Calculations on WO2 (Pmn21) with r2SCAN meta-GGA yield a compression modulus of 204 GPa.
With DFT (PBE), we obtain for tetragonal Pd$_{2}$MgGd$_{2}$ (P4/mbm, No. 127) a formation energy of -0.75 eV per atom.
With r2SCAN+D3, we obtain for monoclinic IrTeI (P2$_{1}$/m, No. 11) a net magnetization of 0.00 Bohr magnetons per atom.
With r2SCAN+U, we obtain for monoclinic sodium iron double molybdate (NaFeMo$_{2}$O$_{8}$) (C2/m, No. 12) a maximum local magnetic moment of 4.02 μ_B, a magnetisation μ$_{0M}$ of 0.00 T and an energetic preference for ferromagnetism over the lowest-lying alternative ordering of -4 meV per magnetic atom.
In the lab, Mn6LuGe6 (P6/mmm) shows a volume of 14.62 Å³/atom (diffraction). Calculations on hexagonal Mn$_{6}$LuGe$_{6}$ (P6/mmm, No. 191) with r2SCAN meta-GGA yield a volume of 14.3 Å³/atom.
As measured, ThGeS (I4/mmm) has a volume of 22.18 Å³/atom (diffraction). Calculations on tetragonal ThGeS (I4/mmm, No. 139) with r2SCAN meta-GGA yield a volume of 22.5 Å³/atom.
With r2SCAN+rVV10, we obtain for orthorhombic NaOH·4H$_{2}$O (Amm2, No. 38) a net magnetization of 0.00 Bohr magnetons per atom.
Calculations on cubic BeCo$_{2}$Fe (Fm-3m, No. 225) with r2SCAN meta-GGA yield a net magnetization of 1.27 Bohr magnetons per atom.
Calculations on triclinic Co$_{3}$Pt$_{2}$O$_{10}$H$_{4}$ (P-1, No. 2) with r2SCAN meta-GGA yield a formation energy of -0.99 eV per atom.
With r2SCAN meta-GGA, we obtain for MoPdP8 (P-31c) a calculated E$_{g}$ of 0.00 eV.
Calculations on calcium ferrite-type AlNaGeO$_{4}$ (spin polarization neglected) with r2SCAN meta-GGA yield a mass per unit volume of 4.74 g/cm³ and an E$_{coh}$ of 5.24 eV per atom.
With DFT (PBE), we obtain for Ta4AlC3 (P63/mmc) a formation energy of -0.59 eV per atom.